WS2, nanosheet
functional: DFT (PBE)
a: 3.201 Å
cell length b: 5.722 Å
avg. NN distance rNN: 2.427 Å
z_max − z_min of the atomic positions: 3.490 Å
shortest W–neighbor distance in the first coordination shell: 2.404 Å
maximum distance from W to its first-shell neighbors: 2.777 Å

WC-type MoN (space group P-6m2)
functional: DFT (PBE)
a: 2.873 Å
c lattice constant: 2.852 Å
density ρ: 8.954 g/cm³
avg. NN distance rNN: 2.188 Å
experimental value: a = 2.86, c = 2.804 Å (WC type); MoN (phase not stated): density 9180 kg/m³

ordered Hf0.5Zr0.5O2 (space group P-4m2, tetragonal)
functional: DFT-LDA
average ε∞: 5.311

K2AgBiI6 (space group Fm-3m, cubic), at 2 GPa
functional: HSE06@PBE
calculated bandgap: 1.22 eV

CaTiO3 (space group Pm-3m), on the lattice of SrTiO3
functional: GW (G₀W₀@LDA)
calculated bandgap: 3.34 eV
experimental value: unstrained CaTiO3 (orthorhombic, Pnma): band gap 3.6 eV

Ca3MnO4 (space group C2/m, monoclinic), +1% biaxial strain in the (010) plane, other dimensions held
functional: DFT (PBEsol)
net magnetic moment μ: 0.62 μB per atom

RbCl (space group Fm-3m, cubic), on the lattice of KCl
functional: DFT (PBEsol)
ν (Hill average): 0.367
experimental value: unstrained RbCl (rock salt, Fm-3m): Poisson's ratio 0.296 (300 K, Hill average of single-crystal elastic constants, resonance)

MoWO6 (space group P4mm), +0.75% biaxial strain in the (001) plane
functional: DFT (PBEsol)
average volume per atom: 14.1 Å3/atom

Ag6InAu (space group P4/mmm, tetragonal)
functional: DFT (PBEsol)
density ρ: 11.57 g/cm³
avg. NN distance rNN: 2.871 Å
a: 4.135 Å
c lattice constant: 8.051 Å
average Au-site bond length (12 nearest neighbors): 2.880 Å

MnNiP (space group P-62m, hexagonal), +1.6% biaxial strain in the (10-10) plane
functional: DFT (PBEsol)
net magnetic moment μ: 0.75 μB per atom

3C-SiC, +1% biaxial strain in the (001) plane
functional: EDIP (force field)
remark: without LO-TO splitting
highest Γ-point phonon frequency: 1103 1/cm
experimental value: unstrained SiC (3C (zinc blende), F-43m): highest zone-centre phonon 797.5 cm⁻¹ (292 K, FTIR reflectance)

cubic double perovskite CoPb2TeO6, +2% biaxial strain in the (001) plane
functional: DFT (PBE)
remark: not the ground state
density ρ: 8.661 g/cm³
avg. NN distance rNN: 2.142 Å
shortest Pb–neighbor distance in the first coordination shell: 2.851 Å
maximum distance from Pb to its first-shell neighbors: 2.913 Å
out-of-plane strain ε⊥ for the (001) orientation: -2.537 %
experimental value: unstrained CoPb2TeO6 (cubic, Fm-3m): density 8.994 g/cm³ (single crystal, X-ray density from cell)